First-principles data

optB88-vdW predicts that rhombohedral elemental antimony has a bulk modulus B0 of 35 GPa. Experimentally, Sb (R-3m) has a bulk modulus of 40.4 GPa (piston-cylinder compression).
r2SCAN+rVV10 gives Cs2TeI6 in Fm-3m a cell volume per atom of 44.3 Å³/atom.
DFT-LDA gives α-IrV in Cmmm a cell length a of 5.729 Å, a b of 6.622 Å and a c-axis length of 2.760 Å. In experiments on IrV (Cmmm), a = 5.791, b = 6.756, c = 2.796 Å (diffraction, on the paper's own axes).
GGA-PBE gives Ga₂EuSe₄ in Fddd a cell length a of 12.923 Å, a b of 21.511 Å and a c-axis length of 21.785 Å. Measurements on it find a = 12.736, b = 21.336, c = 21.579 Å (diffraction, on the paper's own axes).
vdW-DF2 predicts that V₄Ba₂Te₃O₁₈ in C2/c has a cell volume per atom of 16.5 Å³/atom. Experimentally, V4Ba2Te3O18 (C2/c) has a volume of 15.09 Å³/atom (293 K, diffraction).
BLYP predicts that iridium triarsenide in Im-3 has a cell length a of 8.750 Å. Experimentally, it has a = 8.467 Å (skutterudite, 298 K).
AM05 gives AuLaSb₂ in P4/nmm an enthalpy of formation of -0.80 eV/atom.
rVV10, Reuss's bound, as under hydrostatic pressure predicts that szomolnokite (FeSO₄·H₂O) in C2/c has a bulk modulus B0 of 50 GPa. Experimentally, it has a bulk modulus of 45 GPa (high-pressure diffraction).
r2SCAN0 predicts that sodium metaborate in R-3c has a calculated VBM–CBM gap of 7.20 eV.
optB86b-vdW gives ICl in P21/c an enthalpy of formation of -0.27 eV/atom. As measured, it has a formation enthalpy of -35 kJ/mol, or -0.181 eV/atom (monoclinic).
HSE gives SnIrZr in P-62c a cell volume per atom of 19.0 Å³/atom. In the lab, SnIrZr (P-62m) shows a volume of 18.88 Å³/atom (diffraction).
rVV10 gives zinc-blende copper monofluoride a net magnetization of 0.04 μB per atom.
vdW-DF2 predicts that CsCl-type RhGd has a longitudinal acoustic velocity (vL) of 3.57 km s⁻¹, a shear-wave speed of 1.60 km s⁻¹ and a Debye temp. of 190 K. As measured, it has a Debye temperature of 198 K (CsCl type, polycrystal, calorimetric, heat pulse calorimetry).
HSE06+D3 gives Zn₂CaN₂ in P-3m1 a calculated VBM–CBM gap of 2.08 eV. In experiments on it, the band gap is 1.9 eV (crystalline Zn2CaN2, powder, 300 K, optical absorption).
HSE predicts that barium manganese arsenide in I4/mmm has a calculated VBM–CBM gap of 1.06 eV. Experiment gives it a band gap of 0.86 eV (single crystal, infrared transmission).
revTPSS gives Magnéli phase V₅O₉ a cell volume per atom of 10.0 Å³/atom. Measurements on V5O9 (P-1) find a volume of 10.09 Å³/atom (diffraction).